First-principles data

Task: estimate the PBEsol result for BaMg2Ge2 (I4/mmm).
Answer: ρ_ab (phonon-limited, 300 K) 60.05 μΩ-cm, c-axis electron-phonon resistivity at 300 K 50.01 μΩ-cm, EPC constant λ 0.333 and electron MFP at 300 K 7.805 nm

Task: estimate the r²SCAN+rVV10+SOC result for CsSr2F5 (I4/mmm).
Answer: calculated minimum direct band gap 6.632 eV

Q: What does PBEsol give for BaCdOS (P63mc)?
A: The elastic modulus C33 is 64.14 GPa, the elastic modulus C44 is 24.23 GPa, the Poisson's ratio from the Hill-averaged bulk and shear moduli is 0.328, the polycrystalline longitudinal elastic wave velocity v_l is 4.012 km/s, the transverse sound velocity v_t of the polycrystalline aggregate is 2.028 km/s and the Debye characteristic temperature from elastic data is 237.5 K.

Q: What does PBEsol give for Zn5AuCu2 (I4/mmm) (lattice parameters set to Pd5AuCu2 values) (remark: doubtful)?
A: The room-temperature resistivity is 6 μΩ-cm.

Q: What does PBEsol give for CsK2In2I5 (C2/m)?
A: The mean interatomic distance between cesium and its 6 nearest neighbouring atoms is 3.720 Å and the mean interatomic distance between potassium and its 6 nearest neighbouring atoms is 3.509 Å.

Q: What does r2SCAN give for ZrMoSi (Pnma) (remark: without LO-TO splitting)?
A: The highest phonon wavenumber at q = 0 (without LO–TO splitting) is 401 cm⁻¹.

Task: estimate the PBEsol result for Pt5Zn3 (R-3m).
Answer: ΔE_f -0.4 eV/atom

Q: What does Stillinger-Weber (force field) give for CdHg3ZnS5 (R3m) (under 0.5 GPa) (remark: without LO-TO splitting)?
A: The highest phonon wavenumber at q = 0 (without LO–TO splitting) is 449 cm⁻¹.

Task: estimate the LDA result for AlAs (aluminum arsenide) ((001) biaxial strain, ε = -1.5%).
Answer: atomic volume 22 Å³/atom
In experiments on unstrained AlAs (F-43m), the volume is 22.67 Å³/atom (diffraction).

Task: estimate the r2SCAN result for CoPdCu2N (P4/mmm) (-3% biaxial strain in the (001) plane).
Answer: lowest zone-centre optic mode frequency (negative when imaginary) 144.4 cm⁻¹

Q: What does r2SCAN give for vanadium aluminum carbide MAX phase (P6_3/mmc) (+3% uniaxial strain parallel to [1-100])?
A: The average DOS within approximately ±0.2 eV of the Fermi level is 0.566 states/eV per atom, the total energy per atom referenced to zero strain is 9.994 meV/atom and the longitudinal stress in uniaxial tension (+) or compression (−) is 8.930 GPa.

Task: estimate the PBEsol result for Sc3Zr2TiCo6 (Cmmm) ((001) biaxial strain, ε = +1.2%).
Answer: lowest zone-centre optic mode frequency (negative when imaginary) 98.81 cm⁻¹

Q: What does SevenNet-l3i5 (machine-learned potential) give for NbRuMo4 (Cmmm)?
A: The atomic volume is 16 Å³/atom.

Q: What does r2SCAN give for Fr2Li3I4Br (C2/m)?
A: The ΔE_f is -1.7 eV/atom.

Task: estimate the MS-PBEl result for WCo2Al3 (P4/mmm).
Answer: atomic volume 13 Å³/atom

Task: estimate the PBEsol result for PtAu5 (Cmmm) (-3.6% (100) biaxial strain, out-of-plane dimension fixed).
Answer: average DOS within approximately ±0.2 eV of the Fermi level 0.293 states/eV per atom, total energy per atom referenced to zero strain 62.28 meV/atom and average in-plane stress (σ_xx + σ_yy)/2 (tensile > 0) -18.67 GPa

Task: estimate the PBEsol result for ordered Sn0.375Si0.125Ge0.5 (Cm) (under 1.5 GPa).
Answer: calculated E_gap 0.0 eV

Q: What does r2SCAN give for MgIn2SnO6 (R3) (+1% uniaxial strain parallel to [1-100])?
A: The calculated E_gap is 2.5 eV.

Task: estimate the LDA result for PdInSn (P4_2/mmc) (remark: without LO-TO splitting).
Answer: highest phonon wavenumber at q = 0 (without LO–TO splitting) 180 cm⁻¹

Task: estimate the SevenNet-l3i5 (machine-learned potential) result for full-Heusler Co2FeAl (-1.2% uniaxial strain parallel to [001]) (remark: without LO-TO splitting).
Answer: highest phonon wavenumber at q = 0 (without LO–TO splitting) 279 cm⁻¹

Q: What does rVV10 give for N (nitrogen) (C222_1) (under 2 GPa) (remark: without LO-TO splitting)?
A: The highest phonon wavenumber at q = 0 (without LO–TO splitting) is 2322 cm⁻¹.
In the lab, N2 (Pa-3) at ambient pressure shows a highest zone-centre phonon of 2328 cm⁻¹ (Raman).

Q: What does SevenNet-0 (machine-learned potential) give for HfNbNi (Ima2)?
A: The lowest zone-centre optic mode frequency (negative when imaginary) is 75.47 cm⁻¹.

Q: What does MACE-MPA-0 (machine-learned potential) give for Zr5Zn (P-62m) (+1.5% shear strain between [1-100] and [11-20]) (remark: without LO-TO splitting)?
A: The highest phonon wavenumber at q = 0 (without LO–TO splitting) is 153 cm⁻¹.

Q: What does PBEsol give for PdCd2 (P-3m1)?
A: The average DOS within approximately ±0.2 eV of the Fermi level is 0.367 states/eV per atom, the average Fermi velocity is 8.385 10⁵ m/s, the polycrystalline shear modulus in the Voigt-Reuss-Hill approximation is 19.29 GPa, the VRH-averaged elastic modulus E is 53.98 GPa, the elastic modulus C11 is 112.7 GPa and the elastic modulus C12 is 76.99 GPa.

Task: estimate the BEEF-vdW result for Ca3InO (Pm-3m).
Answer: atomic volume 24 Å³/atom

Task: estimate the MACE-MPA-0 (machine-learned potential) result for IrPd3In4 (P4/mmm) (remark: doubtful: it relaxed to a cell whose proportions differ from the given one's by over 8%).
Answer: ΔE_f -0.4 eV/atom

Q: What does PET-OMAD-S (machine-learned potential) give for Sc2Cu2GeSn (P3m1)?
A: The ΔE_f is -0.6 eV/atom.

Task: estimate the LDA result for PdPt2Bi2 (R-3m) ((0001) biaxial strain, ε = -1%).
Answer: average DOS within approximately ±0.2 eV of the Fermi level 0.408 states/eV per atom, total energy per atom referenced to zero strain 2.276 meV/atom and average in-plane stress (σ_xx + σ_yy)/2 (tensile > 0) -1.749 GPa

Task: estimate the PBEsol result for MgWO4 (I41/a) (remark: doubtful: two programs disagree under PBEsol).
Answer: n_e − n_o 0.035

Task: estimate the PET-OMat-S (machine-learned potential) result for Sc3NiGa2Al3 (P-62m) (remark: without LO-TO splitting).
Answer: highest phonon wavenumber at q = 0 (without LO–TO splitting) 354 cm⁻¹

Task: estimate the PBEsol result for Zr4AlC2P (P-6m2).
Answer: D_calc 5.727 g cm⁻³, average nearest-neighbor distance ⟨d_NN⟩ 2.438 Å, a-axis length 3.351 Å, lattice constant c 13.32 Å and average distance from the Al site to its 6 nearest neighbors 3.026 Å

Task: estimate the r²SCAN+SOC result for ZnAu (P-3m1) (3/3 SL).
Answer: average DOS within approximately ±0.4 eV of the Fermi level 0.292 states/eV per atom